Compound, Space group, Case, Functional, Remark, Atomic volume [Å3/atom], experimental value
ScTaO4, Pnc2, -, r2SCAN, -, 11.6, -
monoclinic Cu2CdSnSeTe3, #8, uniaxial strain ε = -1.5% along [010], r2SCAN, -, 28.6, -
hexagonal ScTe, #187, -, SOGGA, -, 24.1, "ScTe (P63/mmc): volume = 24.71 Å³/atom (293 K, diffraction)"
zinc-blende CdTe, F-43m, -, AM05, -, 35.2, volume = 34.01 Å³/atom (diffraction)
Ba2Zn3Ga, Pmm2, -, r2SCAN, doubtful: it relaxed to a cell whose proportions differ from the given one's by over 8%, 28.6, -
rhombohedral Cd2Zn2S3Se, #160, -, LDA, -, 22.3, -
cubic KRbAgRhF6, #216, -, PET-MAD-S 1.6 (machine-learned potential), -, 16.2, -
trigonal TlGa3Al2Sb6, #156, -, HSE06, -, 30.3, -